Compound & Symmetry & Theory & Atomic volume [Å³/atom] & observed \\
\hline
Hg5S4O14 & P-1 & rev-vdW-DF2 & 18.4 & - \\
α-MgH2 & - & HSE & 10.1 & volume 10.27 Å³/atom (diffraction) \\
hexagonal HgSiO3 & P6_3/m, #176 & r2SCAN0 & 18.3 & - \\
monoclinic AsTe2 & P2_1/c, #14 & r2SCAN+rVV10 & 31.3 & - \\
triclinic GdB3O6 & P-1, #2 & HSE & 11.7 & GdB3O6 (C2/c): volume 9.81 Å³/atom (diffraction) \\
AgCuVO4 & Pnma & r2SCAN+U & 12.0 & - \\
monoclinic HfTiTaNb3O8N4 & P2_1, #4 & HSE & 10.6 & - \\
monoclinic Hf2Ta2O9 & P2/m, #10 & r²SCAN & 13.9 & - \\
CdS & P4/nmm & r2SCAN+rVV10 & 21.6 & CdS (F-43m): volume 24.81 Å³/atom (diffraction) \\
monoclinic Al2SnS4 & C2/c, #15 & HSE & 23.1 & - \\
triclinic HfW24O50 & P1, #1 & r2SCAN+U & 11.1 & - \\
palmierite-type Sr3V2O8 & - & HSE & 14.1 & volume 14.10 Å³/atom (diffraction) \\
trigonal LaSmO2Te & P3m1, #156 & HSE & 21.3 & - \\
tetragonal HfZrN2 & P4/mmm, #123 & r²SCAN & 11.8 & - \\
tetragonal Ag2ZnSiTe4 & I-42m, #121 & HSE & 30.2 & - \\
Mg8AlO & P-3m1 & r²SCAN & 19.1 & - \\
tetragonal GaBi & P4/nmm, #129 & r2SCAN+rVV10 & 26.9 & - \\
hexagonal Re2B & P6_3/mmc, #194 & optB86b-vdW & 12.0 & - \\
orthorhombic Os3O8 & Cmmm, #65 & r2SCAN+rVV10 & 12.8 & - \\
trigonal Co2Be2B & P-3m1, #164 & GGA-PBEsol & 9.1 & - \\
orthorhombic NaCoPtO4 & Imma, #74 & r²SCAN & 11.2 & - \\
triclinic Ta12C7N & P1, #1 & r²SCAN & 12.7 & - \\
cubic Sr3LaO4 & Pm-3m, #221 & r²SCAN & 17.0 & - \\
cubic V6CoGa & Pm-3, #200 & r²SCAN & 12.8 & - \\